BaMg2Bi2 in P-3m1 / PBEsol (remark: without LO-TO splitting) / maximum zone-center phonon frequency (no LO-TO splitting) 225 1/cm
L12 zirconium trialuminide in Pm$\bar{3}$m / LAK (remark: doubtful) / electronic DOS in a window of about ±0.4 eV centered on the Fermi energy 0.419 states/eV per atom
antifluorite lithium selenide in Fm$\bar{3}$m / GW (G0W0@PBE) / theoretical direct band gap 5.091 eV
YAl$_2$Si$_2$ in P$\bar{3}$m1 / r2SCAN / electronic DOS in a window of about ±0.2 eV centered on the Fermi energy 0.306 states/eV per atom / free-carrier plasma energy averaged over all directions 4.728 eV / basal-plane Drude plasma energy ħω_p 5.676 eV / Drude plasma frequency for light polarized along c 1.619 eV / orientation-averaged ρλ product 17.65 10⁻¹⁶ Ω m² / basal-plane resistivity scaling figure of merit (ρ$_{0λ}$) 12.47 10⁻¹⁶ Ω m²
alpha-boron suboxide / revPBE / CBM effective mass 0.34 mₑ
c-boron nitride, (001) biaxial strain, ε = -3% / GFN1-xTB (tight binding) (remark: without LO-TO splitting) / maximum zone-center phonon frequency (no LO-TO splitting) 1064 1/cm [measured: unstrained BN (zinc blende, F-43m): highest zone-centre phonon = 1055 cm⁻¹ (UV Raman)]
Al$_2$PAs in P$\bar{4}$m2 / GW (G0W0@PBEsol) / theoretical energy gap 1.89 eV
beta-molybdenum diboride in R$\bar{3}$m / PBEsol / c-axis resistivity scaling figure of merit (ρ$_{0λ}$) 6.671 10⁻¹⁶ Ω m²
rock-salt barium sulphide in Fm$\bar{3}$m, 2 GPa / PBEsol / bulk elastic modulus 55 GPa [measured: BaS (Fm-3m): bulk modulus = 55.1 GPa (high-pressure X-ray diffraction)]
hexagonal niobium diboride / PET-OMAD-S (machine-learned potential) / V/N 9.1 Å3/atom
NaNCO in R3m / LDA / formation energy -1.06 eV atom⁻¹ [measured: formation enthalpy = -405 kJ/mol (298.15 K, critically evaluated thermochemical data)]
bcc niobium metal, 3 GPa / r2SCAN / electrical resistivity at 300 K 18.3 μΩ·cm [measured: Nb (Im-3m) at ambient pressure: resistivity = 15.2 μΩ cm (273 K)]
HfPtSi in F$\bar{4}$3m / vdW-DF-cx / formation energy -0.99 eV atom⁻¹
wurtzite MgSe in P63mc / PBE+D3(BJ) / reciprocal of the direction-averaged inverse hole effective mass 0.511 mₑ
B2 ScCd in Pm$\bar{3}$m / PBE+rVV10L / electronic DOS in a window of about ±0.2 eV centered on the Fermi energy 1.067 states/eV per atom / average v$_F$ 3.291 10⁵ m/s / free-carrier plasma energy averaged over all directions 4.117 eV / orientation-averaged ρλ product 11.51 10⁻¹⁶ Ω m²
body-centered cubic tantalum metal / PBE / electronic DOS in a window of about ±0.2 eV centered on the Fermi energy 1.353 states/eV per atom / average v$_F$ 5.849 10⁵ m/s
Be8SeS7 in F-43m / PBEsol / highest Gamma-point phonon wavenumber of the calculated cell 659.9 1/cm / enthalpy of mixing ΔH$_{mix}$ from the F$\bar{4}$3m end members BeSe and BeS 7.629 meV atom⁻¹
perovskite KTO, 4 GPa / HSE06@PBE / theoretical direct band gap 4.602 eV [measured: KTaO3 (Pm-3m) at ambient pressure: smallest direct gap = 4.15 eV (295 K, spectroscopic ellipsometry)]
rock-salt strontium sulphide in Fm$\bar{3}$m, (001) biaxial strain, ε = +3.6% / GLLB-SC (remark: doubtful) / CBM effective mass 0.47 mₑ
PbAlGeH in P3m1, on the lattice of BaAlGeH / revPBE / electronic DOS in a window of about ±0.2 eV centered on the Fermi energy 0.162 states/eV per atom / average v$_F$ 5.144 10⁵ m/s
B11 TiAu in P4/nmm / r2SCAN / V/N 16.8 Å3/atom [measured: TiAu (Pm-3m): volume = 17.23 Å³/atom (diffraction)]
rock-salt calcium sulphide in Fm$\bar{3}$m, 1 GPa / PBEsol / bulk elastic modulus 66 GPa [measured: CaS (Fm-3m) at ambient pressure: bulk modulus = 64 GPa]
hcp Y in P63/mmc / r²SCAN+rVV10 / theoretical energy gap 0.00 eV [measured: band gap = 0 eV (α, a metal, no gap)]
LaNi$_2$Si$_2$ in I4/mmm / PBEsol / electronic DOS in a window of about ±0.2 eV centered on the Fermi energy 0.753 states/eV per atom / arithmetic mean of the Voigt and Reuss shear moduli 62.84 GPa / VRH-averaged elastic modulus E 162.7 GPa / C11 228.9 GPa / C12 78.86 GPa / C13 98.11 GPa
Au$_2$CuIn in P3m1, lattice parameters set to Au$_2$AgIn values / PBE / theoretical energy gap 0.00 eV
ScInN$_2$ in P4/mmm, applied [001]–[110] shear of +1.2% / PBE0 / theoretical energy gap 2.39 eV
SiTiN2 in P4/nmm / PW91 / electronic DOS in a window of about ±0.2 eV centered on the Fermi energy 0.391 states/eV per atom
antiperovskite Sr$_3$NSb in Pm$\bar{3}$m, lattice parameters set to Sr$_3$NBi values / HSE06@PBE / theoretical energy gap 1.20 eV [measured: Sr3NSb (Pm-3m): optical gap = 1.15 eV (at an unstated temperature, by diffuse reflectance, on a powder)]
CdZnSSe in P3m1 / HSE06+D3(BJ) / theoretical energy gap 1.72 eV [measured: Cd0.5Zn0.5S0.5Se0.5 (wurtzite, P63mc): band gap = 2.45 eV (film, 300 K, optical transmission)]
TiZr$_3$N$_4$ in P4/mmm, lattice parameters set to HfZr$_3$N$_4$ values / PBEsol / mean distance to the closest neighbouring atom 2.211 angstrom / average distance from the Ti site to its 6 nearest neighbors 2.246 angstrom
silver indium diselenide (AgInSe$_2$) in R$\bar{3}$m / PBE / C44 -8.53 GPa
Au$_2$BiSn in P$\bar{6}$m2 / PBE / formation energy -0.10 eV atom⁻¹